Computed values

SnPb3Ge4 (space group P3m1) | GGA-PBE | density: 6.593 g cm⁻³ | ⟨dNN⟩: 2.720 Å | lattice parameter a: 4.500 Å | c lattice constant: 29.61 Å | average distance from the Pb site to its 4 nearest neighbors: 2.784 Å
AlPd6Au (space group P4/mmm) | GGA-PBEsol | density: 12.17 g cm⁻³ | ⟨dNN⟩: 2.710 Å | lattice parameter a: 3.916 Å | c lattice constant: 7.677 Å | average distance from the Al site to its 12 nearest neighbors: 2.716 Å
tetragonal WIr (space group P4/mmm) | GGA-PBE | density: 20.58 g cm⁻³ | ⟨dNN⟩: 2.776 Å | lattice parameter a: 2.776 Å | c lattice constant: 3.938 Å | average distance from the Ir site to its 14 nearest neighbors: 2.943 Å
perovskite calcium manganite (space group Pnma) | DFT-LDA (remark: not the ground state) | density: 4.809 g cm⁻³ | ⟨dNN⟩: 1.955 Å | lattice parameter a: 5.223 Å | unit cell dimension b: 7.325 Å | c lattice constant: 5.163 Å | shortest distance between manganese and a neighbouring atom: 1.871 Å [observed: a = 5.282, b = 7.457, c = 5.27 Å (polycrystal, 97% dense, 295 K, X-ray diffraction, on the paper's own axes)]
monoclinic WMoS4 (space group Pm) | PBE+D3(BJ) | density: 6.426 g cm⁻³ | ⟨dNN⟩: 2.409 Å | lattice parameter a: 5.686 Å | unit cell dimension b: 3.184 Å | c lattice constant: 11.65 Å | angle between the a and c axes of the conventional cell: 90.05 deg
hexagonal TaZrN2 (space group P-6) | GGA-PBE | density: 10.20 g cm⁻³ | ⟨dNN⟩: 2.173 Å | lattice parameter a: 5.325 Å | c lattice constant: 5.972 Å | mean distance between the Zr site and its first-shell neighbors: 2.202 Å
AlN (space group F-43m), -1% uniaxial strain along [001] | GGA-PBE | density: 3.203 g cm⁻³ | ⟨dNN⟩: 1.904 Å | shortest Al–X distance (X in the first shell): 1.904 Å | distance from Al to its farthest first-shell neighbor: 1.904 Å | average transverse strain: 0.352 % [observed: unstrained AlN (hexagonal, P63mc): density = 3.2 g/cm³]
tetragonal scandium aluminate (ScAlO3) (space group I4/mcm) | GGA-PBE | density: 4.140 g cm⁻³ | ⟨dNN⟩: 1.925 Å | lattice parameter a: 5.170 Å | c lattice constant: 7.200 Å | average distance from the Sc site to its 8 nearest neighbors: 2.392 Å [observed: ScAlO3 (perovskite, Pnma): density = 4.28 g/cm³]
alpha-cobalt(II) sulfate | GGA-PBEsol | density: 3.927 g cm⁻³ | ⟨dNN⟩: 1.566 Å | lattice parameter a: 5.178 Å | unit cell dimension b: 7.843 Å | c lattice constant: 6.455 Å | average distance from the Co site to its 6 nearest neighbors: 2.081 Å [observed: density = 3.87 g/cm³ (low-temperature orthorhombic, NiSO4 type, powder, 298 K), a = 5.198 Å (298 K, powder X-ray diffraction, on the paper's own axes)]
cubic CdNi2O4 (space group Fd-3m), +0.75% biaxial strain in the (110) plane | GGA-PBEsol | density: 6.438 g cm⁻³ | ⟨dNN⟩: 1.977 Å | shortest O–X distance (X in the first shell): 1.946 Å | distance from O to its farthest first-shell neighbor: 2.144 Å | out-of-plane strain ε⊥ for the (110) orientation: -0.895 %
tetragonal RhCuAl2 (space group P4mm) | r²SCAN | density: 6.745 g cm⁻³ | ⟨dNN⟩: 2.499 Å | lattice parameter a: 3.191 Å | c lattice constant: 5.328 Å | average distance from the Rh site to its 12 nearest neighbors: 2.727 Å
orthorhombic VWSi4 (space group F222) | DFT-LDA | density: 7.494 g cm⁻³ | ⟨dNN⟩: 2.480 Å | lattice parameter a: 4.513 Å | unit cell dimension b: 8.034 Å | c lattice constant: 8.485 Å | average distance from the V site to its 14 nearest neighbors: 2.742 Å
tetragonal VZrC2 (space group P4/mmm) | GGA-PBE | density: 6.192 g cm⁻³ | ⟨dNN⟩: 2.210 Å | lattice parameter a: 3.175 Å | c lattice constant: 4.420 Å | average distance from the V site to its 6 nearest neighbors: 2.234 Å
cubic ruthenium (Ru) (space group Im-3m) | GGA-PBEsol | density: 12.21 g cm⁻³ | ⟨dNN⟩: 2.613 Å | lattice parameter a: 3.018 Å | shortest distance between ruthenium and a neighbouring atom: 2.613 Å [observed: Ru (hcp, P63/mmc): density = 12.41 g/cm³ (298 K, uncertain)]
Cu2InAlSe4 (space group P-3m1) | GGA-PBE | density: 4.880 g cm⁻³ | ⟨dNN⟩: 2.371 Å | lattice parameter a: 3.948 Å | c lattice constant: 14.74 Å | mean distance between the Se site and its first-shell neighbors: 2.485 Å
cubic perovskite calcium zirconate | GGA-PBEsol | density: 4.325 g cm⁻³ | ⟨dNN⟩: 2.219 Å | lattice parameter a: 4.098 Å | average distance from the Ca site to its 12 nearest neighbors: 2.898 Å [observed: a = 4.02 Å (diffraction); CaZrO3 (perovskite type, Pnma): density = 4.621 g/cm³ (X-ray cell volume)]
monoclinic AlTa2IrCo8 (space group Cm) | GGA-PBE | density: 11.82 g cm⁻³ | ⟨dNN⟩: 2.532 Å | lattice parameter a: 8.964 Å | unit cell dimension b: 5.222 Å | c lattice constant: 6.317 Å | angle between the a and c axes of the conventional cell: 90.43 deg
tetragonal Mn2FePt (space group P4/mmm) | GGA-PBE | density: 11.48 g cm⁻³ | ⟨dNN⟩: 2.544 Å | lattice parameter a: 2.845 Å | c lattice constant: 12.89 Å | average distance from the Pt site to its 8 nearest neighbors: 2.707 Å
tetragonal aluminum niobate (AlNbO4) (space group P-4m2) | GGA-PBEsol | density: 5.227 g cm⁻³ | ⟨dNN⟩: 1.900 Å | lattice parameter a: 3.377 Å | c lattice constant: 5.124 Å | average distance from the Al site to its 4 nearest neighbors: 1.901 Å
orthorhombic GaAlN2 (space group Ima2) | GGA-PBE | density: 4.623 g cm⁻³ | ⟨dNN⟩: 1.918 Å | lattice parameter a: 6.326 Å | unit cell dimension b: 6.326 Å | c lattice constant: 8.955 Å
trigonal CrTaS2Se2 (space group P3m1) | rev-vdW-DF2 | density: 6.626 g cm⁻³ | ⟨dNN⟩: 2.436 Å | lattice parameter a: 3.264 Å | c lattice constant: 12.36 Å | average distance from the Ta site to its 6 nearest neighbors: 2.517 Å
orthorhombic NbAl (space group Cmme) | r²SCAN | density: 5.897 g cm⁻³ | ⟨dNN⟩: 2.733 Å | lattice parameter a: 3.642 Å | unit cell dimension b: 4.354 Å | c lattice constant: 8.515 Å | average distance from the Nb site to its 14 nearest neighbors: 3.041 Å
tetragonal ZrCuPb2 (space group P4/nmm) | GGA-PBEsol | density: 11.22 g cm⁻³ | ⟨dNN⟩: 2.860 Å | lattice parameter a: 4.311 Å | c lattice constant: 9.066 Å | mean distance between the Pb site and its first-shell neighbors: 3.000 Å
ZrTiS4 (space group P2/c) | GGA-PBEsol | density: 3.537 g cm⁻³ | ⟨dNN⟩: 2.399 Å | lattice parameter a: 6.281 Å | unit cell dimension b: 6.951 Å | c lattice constant: 6.223 Å | angle between the a and c axes of the conventional cell: 112.5 deg
HfSe2 (space group P63/mmc) | PBE+D3(BJ) | density: 7.705 g cm⁻³ | ⟨dNN⟩: 2.685 Å | lattice parameter a: 3.632 Å | c lattice constant: 12.70 Å | shortest distance between hafnium and a neighbouring atom: 2.685 Å [observed: HfSe2 (P-3m1): density = 7.46 g/cm³]
selenospinel CuRh2Se4, +0.8% biaxial strain in the (001) plane | r²SCAN | density: 7.046 g cm⁻³ | ⟨dNN⟩: 2.427 Å | shortest Rh–X distance (X in the first shell): 2.487 Å | distance from Rh to its farthest first-shell neighbor: 2.494 Å | out-of-plane strain ε⊥ for the (001) orientation: -0.838 %
anatase-type SnO2 (space group I41/amd) | GGA-PBEsol | density: 6.050 g cm⁻³ | ⟨dNN⟩: 2.065 Å | lattice parameter a: 4.015 Å | c lattice constant: 10.26 Å | average distance from the Sn site to its 6 nearest neighbors: 2.071 Å [observed: SnO2 (phase not stated): density = 6950 kg/m³ (tetragonal)]
orthorhombic KTiOS (space group Pmm2) | GGA-PBE | density: 2.509 g cm⁻³ | ⟨dNN⟩: 2.235 Å | lattice parameter a: 3.499 Å | unit cell dimension b: 4.009 Å | c lattice constant: 6.369 Å | average distance from the S site to its 2 nearest neighbors: 2.360 Å
cubic Pb2TiSnO6 (space group Fm-3m), +1% uniaxial strain along [001] | GGA-PBE | density: 8.457 g cm⁻³ | ⟨dNN⟩: 2.159 Å | shortest Sn–X distance (X in the first shell): 2.067 Å | distance from Sn to its farthest first-shell neighbor: 2.090 Å | average transverse strain: -0.284 %
rhombohedral CaHgF2I2 (space group R-3m) | GGA-PBE | density: 4.002 g cm⁻³ | ⟨dNN⟩: 2.352 Å | lattice parameter a: 5.991 Å | c lattice constant: 21.32 Å | average distance from the Hg site to its 2 nearest neighbors: 2.623 Å
ScInN2 (space group Cmmm) | GGA-PBE | density: 6.356 g cm⁻³ | ⟨dNN⟩: 2.259 Å | lattice parameter a: 4.637 Å | unit cell dimension b: 13.76 Å | c lattice constant: 4.613 Å
orthorhombic MgHg2ZnTe4 (space group Pmm2) | GGA-PBEsol | density: 6.383 g cm⁻³ | ⟨dNN⟩: 2.745 Å | lattice parameter a: 4.505 Å | unit cell dimension b: 4.518 Å | c lattice constant: 12.80 Å | average distance from the Te site to its 4 nearest neighbors: 2.767 Å